Simulation summary

Crystal & Symmetry & Case & measured & Functional & Remark & Result \\
\hline
ZnB2GeO6 & R-3 & - & - & GGA-PBEsol & - & B$_0$ 177 GPa \\
Sb$_2$Al$_2$PAs$_3$ & No. 160 & - & - & r²SCAN & without LO-TO splitting & highest-frequency Γ mode without LO–TO splitting 384 1/cm \\
CrB-type SrSi & No. 63 & - & formation enthalpy = -103.4 kJ/mol, or -0.5358 eV/atom (powder, 298 K, Knudsen effusion mass spectrometry and weight loss) & HSE & - & ΔE$_f$ -0.48 eV/atom \\
lanthanum nickel silicide LaNi$_2$Si & No. 166 & - & volume = 17.63 Å³/atom (293 K, diffraction) & rev-vdW-DF2 & - & atomic volume 17.3 Å^3/atom \\
intermetallic Ti$_2$WCu$_6$ & No. 191 & - & - & mBEEF & - & atomic volume 12.8 Å^3/atom \\
intermetallic HfNb$_2$Mn$_3$ & No. 123 & - & - & GGA-PBEsol & - & ΔE$_f$ -0.17 eV/atom \\
cesium lanthanum bismuth telluride Cs$_2$LaBiTe$_4$ & No. 10 & - & - & PET-OMat-S (machine-learned potential) & - & lowest optical-branch frequency at the BZ center (negative for an imaginary mode) 30.55 1/cm \\
intermetallic YScPt$_4$Al$_2$ & No. 187 & - & - & r²SCAN & - & ρ$_{ab}$ (phonon-limited, 300 K) 15.95 μΩ cm; phonon-limited electrical resistivity ρ$_c$ at 300 K 29.48 μΩ cm; electron-phonon coupling strength λ 0.328; 300 K electron mean free path 8.399 nm \\
intermetallic MoCo$_2$ & No. 71 & - & - & r²SCAN & - & longest center-to-vertex distance in the Co coordination polyhedron 2.685 Å \\
Ga$_5$P$_2$As$_2$Sb & No. 160 & in the In$_5$P$_2$As$_2$Sb lattice & - & PET-MAD-S 1.6 (machine-learned potential) & without LO-TO splitting & highest-frequency Γ mode without LO–TO splitting 295 1/cm \\
Ge$_7$C & No. 38 & +1.6% equibiaxial strain in (001) & - & r²SCAN & - & density of states within about 0.2 eV of the Fermi energy 0.106 states/eV per atom; strain energy per atom 4.715 meV atom⁻¹; mean biaxial stress (tension positive) 2.280 GPa \\
RbK₂OCl & P4/mbm & - & - & DFT-LDA & - & atomic volume 25.5 Å^3/atom \\
β-WB & - & uniaxial ε_[010] = +2.4%, ε$_⊥$ = 0 & - & r²SCAN & - & lowest optical-branch frequency at the BZ center (negative for an imaginary mode) 137.6 1/cm \\
Ni$_5$SiAs & No. 123 & - & - & HSE03 & - & lowest optical-branch frequency at the BZ center (negative for an imaginary mode) 141.5 1/cm \\
GaAlB$_2$Sb$_4$ & No. 25 & +3% equibiaxial strain in (001) & - & r²SCAN & - & atomic volume 24.3 Å^3/atom \\
silver titanium telluride Ag$_4$TiTe$_4$ & No. 121 & -3% equibiaxial strain in (110) & - & GGA-PBEsol & - & atomic volume 27.1 Å^3/atom \\
intermetallic Mn$_2$CoZn & No. 99 & -0.75% equibiaxial strain in (100) & - & PBEsol+DMFT & - & calculated electronic band gap 0.00 eV \\
K2CO3 & P63/mcm & - & - & HSE & - & calculated electronic band gap 5.99 eV \\
Pd$_2$SO & No. 69 & - & - & GGA-PBEsol & - & atomic volume 15.1 Å^3/atom \\
intermetallic LaMg$_6$In$_2$ & No. 123 & - & - & GGA-PBEsol & - & atomic volume 24.5 Å^3/atom \\
W5Mo3 & P-4m2 & - & - & HISS & - & calculated electronic band gap 0.00 eV \\
B2 CoFe & No. 221 & +2.4% equibiaxial strain in (110) & unstrained CoFe (Pm-3m): saturation moment per atom = 2.42 μB (ordered alloy) & rev-vdW-DF2 & - & net magnetic moment μ 2.25 μB per atom \\
intermetallic Fe$_3$PtPd$_2$ & No. 65 & - & - & MACE-MPA-0 (machine-learned potential) & - & atomic volume 14.1 Å^3/atom \\
tantalum zirconium molybdenum phosphide TaZrMo$_2$P$_4$ & No. 25 & - & - & DFT-LDA & - & atomic volume 15.2 Å^3/atom \\